DFT results

Calculations on a sheet of Bi2PoSe2 (space group R3m) (1 layer) with HSE06+D3(BJ) (remark: doubtful) yield a VBM depth below vacuum of 6.27 eV.
With HISS, we obtain for F substituting for Cl in a sheet of ZrSe2Cl2 (8.33% F) a VBM depth below vacuum of 6.73 eV.
Calculations on CaCdPH(11-20) surface (space group #186) (t_film = 10.5 Å) with BEEF-vdW yield a VBM depth below vacuum of 4.60 eV.
Calculations on AgPbSeF(1 0 0) surface (space group #129) (t_film = 12.3 Å) with optB88-vdW yield a VBM depth below vacuum of 4.97 eV.
With DFT-r2SCAN, we obtain for CsTl2NbTe4(1 0 0) surface (space group #121) (t_film = 20.5 Å) a VBM depth below vacuum of 5.33 eV.
With DFT-PBEsol, we obtain for the (001) surface of PbSnSe2 (space group P4/nmm) (12.1 Å film) a VBM depth below vacuum of 3.94 eV.
Calculations on a sheet of ScAgP2Se6 with DFT (LDA) yield a VBM depth below vacuum of 5.91 eV.
Calculations on Cd2HgTe3(0 1 0) surface (space group #9) (t_film = 6.9 Å) with DFT-PBEsol yield a VBM depth below vacuum of 5.17 eV.
With N12, we obtain for Pb3CdS2Se2(10-10) surface (space group #166) (t_film = 6.0 Å) a VBM depth below vacuum of 4.50 eV.
Calculations on Sr2SbSnP(0 1 0) surface (space group #11) (t_film = 4.4 Å) with r²SCAN+SOC yield a VBM depth below vacuum of 4.03 eV.
With DFT-HSE06, we obtain for Mg2Cd3STe4(11-20) surface (space group #160) (t_film = 6.7 Å) a VBM depth below vacuum of 5.94 eV.
With DFT-HSE06, we obtain for a (100)-oriented film of Fr2SnI4 (about 9 Å thick, orientation given in the ordered crystal's axes, with chlorine in place of the outermost iodine) a VBM depth below vacuum of 4.83 eV.
Calculations on the (11-20) surface of In3Al2N4As (space group R3m) (7.0 Å film) with r²SCAN+SOC yield a VBM depth below vacuum of 5.02 eV.
Calculations on Zr2N2O(0 1 0) surface (space group #12) (t_film = 4.3 Å) with DFT-r2SCAN yield a VBM depth below vacuum of 4.91 eV.
Calculations on CoAs2O6(10-11) surface (space group #162) (t_film = 6.1 Å) with r²SCAN+rVV10 (remark: not the ground state) yield a VBM depth below vacuum of 6.90 eV.
Calculations on a nanosheet of NiBi2F8 with SCAN+rVV10 yield a VBM depth below vacuum of 8.10 eV.
With DFT-r2SCAN, we obtain for a Va_{Se}[0] center (site 1 of 2) in a sheet of ReSeTe (calculated in a cell of 36 atoms) a VBM depth below vacuum of 4.80 eV.
Calculations on B2CS(1 1 0) surface (space group #122) (t_film = 7.3 Å) with DFT-PBEsol yield a VBM depth below vacuum of 5.03 eV.
With r²SCAN+D3(BJ)-ATM, we obtain for CaSnO3(1 1 0) surface (space group #63) (t_film = 9.0 Å) a VBM depth below vacuum of 5.93 eV. As measured, CaSnO3 (Pnma) has an ionisation energy of 8.305 eV (film, 12 nm, in situ UPS).
Calculations on Ba2SrSn2Sb4(0 1 0) surface (space group #12) (t_film = 10.7 Å) with DFT-HSE06 (remark: doubtful: this k-mesh is coarse for a metal) yield a VBM depth below vacuum of 3.33 eV.
Calculations on Ga3PAs2(0 1 0) surface (space group #9) (t_film = 17.8 Å) with rSCAN yield a VBM depth below vacuum of 5.32 eV.
Calculations on a sheet of Pd2SeS3 (space group Pc) (3 layers) with DFT-HSE06 yield a VBM depth below vacuum of 5.56 eV.
Calculations on a nanosheet of Ga2S3 with HISS yield a VBM depth below vacuum of 7.65 eV.
With DFT-r2SCAN, we obtain for a (001)-oriented film of In2HfO5 (about 11 Å thick, orientation given in the ordered crystal's axes, with scandium in place of the outermost indium) a VBM depth below vacuum of 5.54 eV.